Calculated properties

C4H8Cl2CuN2O4 in No. 15; r2SCAN+rVV10; volume 10 Å³ per atom [experiment: volume = 10.62 Å³/atom (150 K, diffraction)]